Calculated properties

Calculations on Zn2HgS2Te (space group P3m1) with PET-OMAD-S (machine-learned potential) yield a bulk modulus of 55 GPa.

With PBE+D3(BJ), we obtain for NiAs-type aluminum arsenide a bulk modulus of 91 GPa. In the lab, it shows a bulk modulus of 73 GPa (NiAs type, high-pressure phase, extrapolated to zero pressure, EDXD).

With MACE-MPA-0 (machine-learned potential), we obtain for CoAgCu2 intermetallic (space group C2/m) a bulk modulus of 129 GPa.

Calculations on LaZrGa2Pb2 intermetallic (space group Amm2) with PET-OMat-S (machine-learned potential) yield a bulk modulus of 53 GPa.

With PBEsol, we obtain for BaS2 (space group C2/c) a bulk modulus of 40 GPa.

With MACE-MPA-0 (machine-learned potential), we obtain for ordered Ta0.6Nb0.4N (space group Cm) a bulk modulus of 410 GPa.

With PET-OMat-S+D3(BJ) (machine-learned potential), we obtain for ordered AlP0.2As0.8 (space group Cm) a bulk modulus of 75 GPa.

With PBEsol, we obtain for Hg3SSeTe (space group P3m1) a bulk modulus of 49 GPa.

Calculations on HfMoCN (space group P3m1) with PET-MAD-S 1.6 (machine-learned potential) yield a bulk modulus of 268 GPa.

With SevenNet-0 (machine-learned potential), we obtain for the cesium lanthanum aluminum germanide CsLaAl2Ge2 (space group Pmm2) a bulk modulus of 36 GPa.

With PBE, we obtain for ZrGeO4 (space group Cmmm) a bulk modulus of 198 GPa. In experiments on ZrGeO4 (I41/a), the bulk modulus is 238 GPa (high-pressure angle-dispersive powder X-ray diffraction).

With GFN1-xTB (tight binding), we obtain for CSi3 (space group P-4m2) a bulk modulus of 129 GPa.

Calculations on the tungsten vanadium oxide WVO4 (space group P2/m) with PBE yield a bulk modulus of 218 GPa.

Calculations on K3SbS4 (potassium thioantimonate) (space group R3c) with PET-OMAD-S+D3(BJ) (machine-learned potential) yield a bulk modulus of 22 GPa.

With PBEsol, we obtain for metacinnabar (mercury sulfide) (in the CdS lattice) a bulk modulus of 73 GPa. In experiments on unstrained HgS (α (cinnabar), P3121), the bulk modulus is 19.4 GPa (298 K).

Calculations on ZrSiC2 (space group R3m) with PET-OMat-S (machine-learned potential) yield a bulk modulus of 153 GPa.

With LDA, we obtain for zinc blende mercury telluride a bulk modulus of 48 GPa. In the lab, HgTe (F-43m) shows a bulk modulus of 42.3 GPa.

Calculations on the tantalum platinum silicide TaPtSi (space group F-43m) with WC yield a bulk modulus of 198 GPa.

Calculations on AuAg9In2 intermetallic (space group P4/mmm) with MACE-MPA-0 (machine-learned potential) yield a bulk modulus of 77 GPa.

Calculations on CuFePt3Ni3 intermetallic (space group P-4m2) with PET-OMat-S (machine-learned potential) yield a bulk modulus of 188 GPa.

With PET-OMAD-S (machine-learned potential), we obtain for the scandium yttrium aluminum nitride ScY2AlN4 (space group Cmmm) a bulk modulus of 172 GPa.

With r2SCAN+SOC, we obtain for vacancy-ordered double perovskite cesium hexabromostannate (space group Fm-3m) a bulk modulus of 11 GPa. When Cs2SnBr6 (Fm-3m) is measured, the bulk modulus is 11 GPa (powder, synchrotron X-ray diffraction to 20 GPa).

With MACE-MPA-0 (machine-learned potential), we obtain for Au2Mg intermetallic (space group I4/mmm) a bulk modulus of 94 GPa.

With MEAM (force field), we obtain for Co (cobalt) (space group Fm-3m) a bulk modulus of 195 GPa. Experiment gives Co (Fm-3m) a bulk modulus of 182 GPa (300 K).